[DFT (r2SCAN)] LiMg4HgTl4 (P63/mmc): volume = 23.6 Å³/atom
[DFT (r2SCAN)] ThNi2Al (No. 166): formation energy = -0.57 eV/atom
[DFT (r2SCAN)] HfNi (No. 62): magnetic moment = 0.00 μB/atom
[DFT (r2SCAN)] ScB3O6 (No. 146): formation energy = -2.72 eV/atom
[r2SCAN+rVV10] Cu2BeSiTe4 (No. 121): density = 5.65 g/cm³, energy above competing phases = 31 meV/atom, cohesive energy = 3.54 eV/atom
[an optimally tuned hybrid (PBE-based, with a spin-orbit correction)] CsAsF6 (R-3): calculated excess of the least direct gap over the band gap, by the optimally tuned hybrid = 0.18 eV
[DFT (r2SCAN)] ScNiAl (No. 63): density = 4.71 g/cm³, cohesive energy = 4.71 eV/atom, states at Fermi level = 0.60 per eV per atom
[r2SCAN+rVV10] PbBrCl (lead chlorobromide) (No. 74): formation energy = -1.21 eV/atom
[r2SCAN+D4] GaSiTe (R-3m): formation energy = -0.26 eV/atom
[DFT (r2SCAN)] Ru4Ir3B3 (No. 186): volume = 11.6 Å³/atom
[DFT (r2SCAN)] Ti5Be2B4 (Immm): density = 4.17 g/cm³, energy above competing phases = 30 meV/atom, cohesive energy = 5.76 eV/atom, states at Fermi level = 0.32 per eV per atom
[r2SCAN+rVV10] Sr3Ni4Pt2Zn6 (I4/mmm): shear modulus = 19 GPa, Young's modulus = 53 GPa
[r2SCAN+U] FeTiGeO5 (No. 9): largest atomic moment = 3.47 μB, magnetisation = 0.00 T, lead of parallel spins over the best other order = -5 meV per magnetic atom
[DFT (r2SCAN)] Gd2PtGe (Amm2): shear modulus = 40 GPa, Young's modulus = 106 GPa
[hybrid DFT (HSE06)] Be2PtS3 (No. 115): calculated band gap = 1.79 eV
[r2SCAN+rVV10] Cs2PbBrF5 (No. 8): magnetic moment = 0.00 μB/atom
[DFT (r2SCAN)] Ca3SiO5 (C3S) (No. 123), treated as non-magnetic: bulk modulus = 155 GPa
[hybrid DFT (HSE06)] AcPtP (No. 194): formation energy = -1.51 eV/atom
[DFT (r2SCAN)] Zn2(NH2)F3 (No. 5): density = 3.69 g/cm³, cohesive energy = 3.47 eV/atom
[DFT (r2SCAN)] LaPt2Si (Amm2): density = 11.56 g/cm³, energy above competing phases = 61 meV/atom, cohesive energy = 6.16 eV/atom, states at Fermi level = 0.56 per eV per atom
[DFT (r2SCAN)] CoO(OH) (cobalt(III) oxyhydroxide) (No. 31): formation energy = -1.23 eV/atom
[hybrid DFT (HSE06)] Tm2TeS2 (No. 71) (remark: 4f levels left out): calculated band gap = 2.49 eV
[PBEsol+DMFT at 600 K, paramagnetic] ZnAl4TcSe8 (No. 81), double counting: following, kelvin: 600: gap of the paramagnet by DMFT = 1.6 eV, paramagnet's largest lasting local moment along one axis by DMFT = 4.4 μB, largest instantaneous local moment along one axis by DMFT = 4.47 μB
[LAK] Li7P5 (No. 160): calculated least direct gap = 0.78 eV
[DFT-PBE] TaSbO4 (C2/c): calculated band gap = 2.42 eV [experimental value: TaSbO4 (Pna21): band gap = 3.7 eV (powder, diffuse reflectance)]
[DFT-PBE] InBr (indium monobromide) (No. 225): magnetic moment = 0.00 μB/atom
[DFT-PBE] EuZrF6 (No. 225): formation energy = -3.79 eV/atom
[hybrid DFT (HSE06)] RbMnFeF6 (No. 216): formation energy = -2.84 eV/atom
[DFT (r2SCAN)] YPdAu4 (No. 160): formation energy = -0.56 eV/atom
[DFT-PBE] Be5O2N2 (No. 194): density = 2.77 g/cm³, energy above competing phases = 51 meV/atom, cohesive energy = 5.69 eV/atom
[r2SCAN+rVV10] AgSnBr3 (R3c): formation energy = -0.64 eV/atom
[DFT (r2SCAN)] Cs2CdPdF6 (No. 225): largest atomic moment = 1.41 μB, magnetisation = 0.00 T, lead of parallel spins over the best other order = -19 meV per magnetic atom